First-principles data

Na2AgBiS4 (sodium silver bismuth sulfide) (#3) by PET-OMAD-S (machine-learned potential) => isotropic shear modulus μ (Hill approximation) 17.52 GPa, E_Hill 44.86 GPa, largest normal-mode wavenumber at the simulation cell's Brillouin-zone center 300.5 cm⁻¹, Poisson's ratio (Hill) 0.280, isotropic aggregate V_P 3.482 km s⁻¹, transverse acoustic velocity v_T in polycrystalline form 1.924 km s⁻¹
Sr3SnS (Pm-3m) by PET-OMat-S (machine-learned potential) => isotropic shear modulus μ (Hill approximation) 19.60 GPa, E_Hill 47.78 GPa, elastic stiffness c11 74.34 GPa, elastic stiffness c12 5.29 GPa, elastic stiffness c44 13.17 GPa, Poisson's ratio (Hill) 0.219
Nb3WSi2C6 (#156) by MACE-MPA-0 (machine-learned potential) => isotropic shear modulus μ (Hill approximation) 41.92 GPa, E_Hill 116.2 GPa, elastic stiffness c11 244.0 GPa, elastic stiffness c12 118.9 GPa, elastic stiffness c13 131.8 GPa, elastic stiffness c33 283.1 GPa
Ag3In2Sn3 intermetallic (#166) by MACE-MPA-0 (machine-learned potential) => isotropic shear modulus μ (Hill approximation) 9.02 GPa, E_Hill 25.46 GPa, elastic stiffness c11 54.26 GPa, elastic stiffness c12 38.72 GPa, elastic stiffness c13 46.94 GPa, elastic stiffness c33 68.03 GPa
TiNiGe (titanium nickel germanide) (#187), in the unit cell of TiIrGe by PET-OMat-S (machine-learned potential) => isotropic shear modulus μ (Hill approximation) 56.74 GPa, E_Hill 142.7 GPa, elastic stiffness c11 188.6 GPa, elastic stiffness c12 64.83 GPa, elastic stiffness c13 54.42 GPa, elastic stiffness c33 160.6 GPa
Rb2Sc2P2S (#139) by PET-MAD-S 1.6 (machine-learned potential) => isotropic shear modulus μ (Hill approximation) 21.47 GPa, E_Hill 52.75 GPa, elastic stiffness c11 119.0 GPa, elastic stiffness c12 20.56 GPa, elastic stiffness c13 5.28 GPa, elastic stiffness c33 38.41 GPa
Zr3Au2 intermetallic (#139) by PET-MAD-S 1.6 (machine-learned potential) => isotropic shear modulus μ (Hill approximation) 41.76 GPa, E_Hill 110.3 GPa, elastic stiffness c11 125.1 GPa, elastic stiffness c12 90.69 GPa, elastic stiffness c13 88.60 GPa, elastic stiffness c33 136.0 GPa
Mg2RuAl intermetallic (#194) by PET-OMAD-S (machine-learned potential) => isotropic shear modulus μ (Hill approximation) 38.94 GPa, E_Hill 101.7 GPa, elastic stiffness c11 157.5 GPa, elastic stiffness c12 84.60 GPa, elastic stiffness c13 56.45 GPa, elastic stiffness c33 104.7 GPa
NiAl (R-3m) by EAM (force field) => isotropic shear modulus μ (Hill approximation) 60.95 GPa, E_Hill 161.1 GPa, elastic stiffness c11 255.8 GPa, elastic stiffness c12 107.6 GPa, elastic stiffness c13 87.97 GPa, elastic stiffness c33 275.3 GPa; vs experimental value: NiAl (B2, Pm-3m): shear modulus = 71.5 GPa (298 K); NiAl (Pm-3m): Young's modulus = 188 GPa
WRu6Ti5 intermetallic (#65) by PET-OMat-S (machine-learned potential) => isotropic shear modulus μ (Hill approximation) 99.00 GPa, E_Hill 257.9 GPa, Poisson's ratio (Hill) 0.302, isotropic aggregate V_P 6.005 km s⁻¹, transverse acoustic velocity v_T in polycrystalline form 3.196 km s⁻¹, Debye temperature derived from elastic moduli 434.0 K
Zr3Pd4Sb2As2 (#121) by MACE-MPA-0 (machine-learned potential) => isotropic shear modulus μ (Hill approximation) 22.96 GPa, E_Hill 62.97 GPa, elastic stiffness c11 107.4 GPa, elastic stiffness c12 58.59 GPa, elastic stiffness c13 73.75 GPa, elastic stiffness c33 108.7 GPa
Fe7Ir intermetallic (#139) by SevenNet-0 (machine-learned potential) => isotropic shear modulus μ (Hill approximation) 44.17 GPa, E_Hill 124.1 GPa, elastic stiffness c11 316.8 GPa, elastic stiffness c12 149.3 GPa, elastic stiffness c13 204.6 GPa, elastic stiffness c33 222.4 GPa
Ga2TaSbO8 (Cmmm) by MACE-MPA-0 (machine-learned potential) => isotropic shear modulus μ (Hill approximation) 95.23 GPa, E_Hill 242.4 GPa, Poisson's ratio (Hill) 0.273, isotropic aggregate V_P 6.594 km s⁻¹, transverse acoustic velocity v_T in polycrystalline form 3.685 km s⁻¹, Debye temperature derived from elastic moduli 545.1 K
InAl3SbAs3 (#25) by MACE-MPA-0 (machine-learned potential) => isotropic shear modulus μ (Hill approximation) 27.23 GPa, E_Hill 71.29 GPa, Poisson's ratio (Hill) 0.309, empirical-model Hv 4.112 GPa, isotropic aggregate V_P 4.801 km s⁻¹, transverse acoustic velocity v_T in polycrystalline form 2.524 km s⁻¹
Ga4TeS3 (#6), P1 atomic arrangement with 39% mixed pairs by SevenNet-0+D3(BJ) (machine-learned potential) => isotropic shear modulus μ (Hill approximation) 12.26 GPa, E_Hill 31.92 GPa, largest normal-mode wavenumber at the simulation cell's Brillouin-zone center 307.5 cm⁻¹, relative energy vs. Cm ordering 0.876 meV/atom, Poisson's ratio (Hill) 0.302
TaB2 (tantalum boride) (#191), in the unit cell of CrB2 by SevenNet-0 (machine-learned potential) => isotropic shear modulus μ (Hill approximation) 156.8 GPa, E_Hill 426.9 GPa, elastic stiffness c11 715.5 GPa, elastic stiffness c12 406.4 GPa, elastic stiffness c13 403.1 GPa, elastic stiffness c33 754.7 GPa
Ti4ReSe8 (titanium rhenium selenide) (#12) by PET-OMat-S (machine-learned potential) => isotropic shear modulus μ (Hill approximation) 40.86 GPa, E_Hill 102.2 GPa, Poisson's ratio (Hill) 0.251, isotropic aggregate V_P 4.417 km s⁻¹, transverse acoustic velocity v_T in polycrystalline form 2.548 km s⁻¹, Debye temperature derived from elastic moduli 307.8 K
Mg6SnSiNF (#216) by DFT (r2SCAN) => isotropic shear modulus μ (Hill approximation) 46.00 GPa, E_Hill 113.4 GPa, elastic stiffness c11 131.0 GPa, elastic stiffness c12 40.32 GPa, elastic stiffness c44 46.45 GPa, Poisson's ratio (Hill) 0.232
Zn2HfSe4 (zinc hafnium selenide) (#121) by SevenNet-0 (machine-learned potential) => isotropic shear modulus μ (Hill approximation) 12.78 GPa, E_Hill 33.31 GPa, elastic stiffness c11 37.00 GPa, elastic stiffness c12 22.53 GPa, elastic stiffness c13 22.96 GPa, elastic stiffness c33 43.63 GPa
C22H12S4 (#2) by r²SCAN+D3(BJ) => isotropic shear modulus μ (Hill approximation) 5.41 GPa, E_Hill 14.38 GPa, Poisson's ratio (Hill) 0.330
LiHfRhSn intermetallic (#216) by DFT (PBEsol) => isotropic shear modulus μ (Hill approximation) 75.07 GPa, E_Hill 191.6 GPa, elastic stiffness c11 207.0 GPa, elastic stiffness c12 110.3 GPa, elastic stiffness c44 100.9 GPa
BeHgCuSe3 (beryllium mercury copper selenide) (#44) by PET-OMat-S (machine-learned potential) => isotropic shear modulus μ (Hill approximation) 20.35 GPa, E_Hill 54.74 GPa, Poisson's ratio (Hill) 0.345, isotropic aggregate V_P 3.683 km s⁻¹, transverse acoustic velocity v_T in polycrystalline form 1.792 km s⁻¹, Debye temperature derived from elastic moduli 213.1 K
Zr2Ru3PtSi2Ge (Amm2) by PET-OMat-S (machine-learned potential) => isotropic shear modulus μ (Hill approximation) 75.91 GPa, E_Hill 201.5 GPa, Poisson's ratio (Hill) 0.327, isotropic aggregate V_P 5.563 km s⁻¹, transverse acoustic velocity v_T in polycrystalline form 2.819 km s⁻¹, Debye temperature derived from elastic moduli 376.2 K
SrY2S4 (strontium yttrium sulfide) (#10) by PET-OMAD-S (machine-learned potential) => isotropic shear modulus μ (Hill approximation) 30.79 GPa, E_Hill 76.55 GPa, Poisson's ratio (Hill) 0.243, isotropic aggregate V_P 5.041 km s⁻¹, transverse acoustic velocity v_T in polycrystalline form 2.937 km s⁻¹, Debye temperature derived from elastic moduli 326.7 K
Sc4PdAu2Ga intermetallic (#166) by MACE-MPA-0 (machine-learned potential) => isotropic shear modulus μ (Hill approximation) 34.99 GPa, E_Hill 91.74 GPa, elastic stiffness c11 136.1 GPa, elastic stiffness c12 57.77 GPa, elastic stiffness c13 49.32 GPa, elastic stiffness c33 142.8 GPa
In2Al3As4Sb (#44), in the unit cell of Ga2Al3As4Sb by DFT (r2SCAN) => isotropic shear modulus μ (Hill approximation) 34.31 GPa, E_Hill 91.55 GPa, Poisson's ratio (Hill) 0.334, isotropic aggregate V_P 5.219 km s⁻¹, transverse acoustic velocity v_T in polycrystalline form 2.605 km s⁻¹
WLi6 intermetallic (#225) by PET-OMAD-S (machine-learned potential) => isotropic shear modulus μ (Hill approximation) 13.11 GPa, E_Hill 33.51 GPa, elastic stiffness c11 35.70 GPa, elastic stiffness c12 19.85 GPa, elastic stiffness c44 18.38 GPa, Poisson's ratio (Hill) 0.278
WRu4Al3 intermetallic (#65) by PET-MAD-S 1.6 (machine-learned potential) => isotropic shear modulus μ (Hill approximation) 115.0 GPa, E_Hill 291.4 GPa, Poisson's ratio (Hill) 0.267, isotropic aggregate V_P 5.975 km s⁻¹, transverse acoustic velocity v_T in polycrystalline form 3.371 km s⁻¹, Debye temperature derived from elastic moduli 466.4 K
Cu3Se2 (Cmcm) by PET-OMat-S (machine-learned potential) => isotropic shear modulus μ (Hill approximation) 15.09 GPa, E_Hill 42.89 GPa, Poisson's ratio (Hill) 0.421, isotropic aggregate V_P 3.920 km s⁻¹, transverse acoustic velocity v_T in polycrystalline form 1.446 km s⁻¹, Debye temperature derived from elastic moduli 193.8 K
Fe4MnPd3 (P4/mmm) by PET-OMat-S (machine-learned potential) => isotropic shear modulus μ (Hill approximation) 106.9 GPa, E_Hill 265.9 GPa, elastic stiffness c11 379.6 GPa, elastic stiffness c12 72.35 GPa, elastic stiffness c13 107.1 GPa, elastic stiffness c33 243.8 GPa
XeC2O4F2 (#12) by r²SCAN+D3(BJ) => isotropic shear modulus μ (Hill approximation) 3.29 GPa, E_Hill 8.80 GPa, Poisson's ratio (Hill) 0.339
Fe3Ni5 (P4/mmm) by PET-OMat-S (machine-learned potential) => isotropic shear modulus μ (Hill approximation) 83.56 GPa, E_Hill 214.7 GPa, elastic stiffness c11 319.1 GPa, elastic stiffness c12 36.93 GPa, elastic stiffness c13 133.1 GPa, elastic stiffness c33 254.7 GPa